AM05 gives Ba2 Be1 N2 [I4/mmm] a volume of 20.0 Å³ per atom.
DFT-PBEsol predicts that CsGdS2 [P63/mmc] has a volume of 28.5 Å³ per atom. When CsGdS2 (P63/mmc) is measured, the volume is 29.35 Å³/atom (293 K, diffraction).
r2SCAN+rVV10+SOC predicts that In2 Ir1 Rh1 [P4/mmm] has a volume of 16.4 Å³ per atom.
DFT-PBEsol predicts that Rb2PdH6 [Fm-3m] has a volume of 16.7 Å³ per atom.
DFT (r2SCAN) predicts that KTaF$_{6}$ (potassium hexafluorotantalate) [P4$_{2}$/mcm] has a volume of 16.8 Å³ per atom.
DFT (r2SCAN) predicts that Cd4 S2 Se3 Zn1 [R3m] (+1% biaxial strain in the (0001) plane) has a volume of 26.5 Å³ per atom.
DFT (r2SCAN) gives Pd1 Rb2 S2 [Immm] (-0.5% uniaxial strain along [100]) a volume of 26.4 Å³ per atom.
DFT-PBEsol gives Ba$_{3}$WO$_{6}$ (tribarium tungstate) [R-3] a volume of 18.1 Å³ per atom.
DFT (r2SCAN) gives In3 N1 P1 Sb1 [Cm] a volume of 24.8 Å³ per atom.
PET-OMAD-S (machine-learned potential) gives Sr2ScWS3O3 [Cm] a volume of 17.5 Å³ per atom.
DFT (LDA) predicts that Al1 C1 Mo2 [R-3m] has a volume of 13.0 Å³ per atom.
PET-OMAD-S (machine-learned potential) gives Ge3 La1 Mg4 [P4/mmm] a volume of 21.7 Å³ per atom.
r2SCAN+rVV10 predicts that C40 TiSi2 [P6222] has a volume of 13.9 Å³ per atom. Experiment gives TiSi2 (Fddd) a volume of 14.14 Å³/atom (diffraction).
DFT-PBEsol predicts that TiVW2N4 [Amm2] has a volume of 9.4 Å³ per atom.
rev-vdW-DF2 gives Ge1 Li2 S2 Se2 Sr1 [C2] a volume of 22.5 Å³ per atom.
DFT (r2SCAN) predicts that orthorhombic gallium(III) selenide [Imm2] has a volume of 25.3 Å³ per atom. As measured, Ga2Se3 (Cc) has a volume of 24.56 Å³/atom (diffraction).